Calculated properties

Compound	Symmetry	Case	Theory	Remark	top zone-centre optical mode [cm⁻¹]	expt.
tetragonal PtLaAs	I4_1md, #109	biaxial ε_∥ = -1.5%, (110) plane	r2SCAN	without LO-TO splitting	239	-
monoclinic ordered PbSe0.5S0.25Te0.25	Cm, #8	+2% [001] uniaxial strain	HSE06	without LO-TO splitting	171	-
tetragonal GaBP2	P-4m2, #115	-	r2SCAN	without LO-TO splitting	683	-
LaFeIrSi2	I-4m2	-	PBEsol	without LO-TO splitting	418	-
rhombohedral NiRaBr6	R-3m, #166	-	PBEsol	without LO-TO splitting	257	-
AuSbSn	P4/nmm	-	PET-OMAD-S (machine-learned potential)	doubtful: it relaxed to a cell whose proportions differ from the given one's by over 8%; without LO-TO splitting	133	-
NiAs-type CrS	P63/mmc	on the lattice of NbS	BLYP	without LO-TO splitting	231	-
Ta3Nb5Au2	Amm2	at 4 GPa	PET-MAD-S 1.6 (machine-learned potential)	without LO-TO splitting	212	-
BaSbO3	R-3	-1.5% biaxial strain in the (11-20) plane	HISS+SOC	without LO-TO splitting	708	unstrained BaSbO3 (breathing-distorted cubic perovskite, Fm-3m): highest zone-centre phonon 672 cm⁻¹ (powder, Raman scattering)
L12 Pt3V	-	-1% [111] uniaxial strain	r2SCAN	without LO-TO splitting	196	-
orthorhombic Ga2Al2P2NSb	Pmm2, #25	-	HSE06	without LO-TO splitting	544	-
tetragonal ordered TiTa0.5Nb0.5Ge	P-4m2, #115	-	PET-MAD-S 1.6 (machine-learned potential)	without LO-TO splitting	276	-
tetragonal KRbO	P4_2/mmc, #131	-	r2SCAN	without LO-TO splitting	299	-
cubic Na2KAs	Fm-3m, #225	-	HSE06	without LO-TO splitting	166	-
trigonal ordered In0.25Ga0.75P	P3m1, #156	-	PBEsol	without LO-TO splitting	377	-
W5Al	P4/mmm	on the lattice of Cr5Al	r2SCAN	without LO-TO splitting	428	-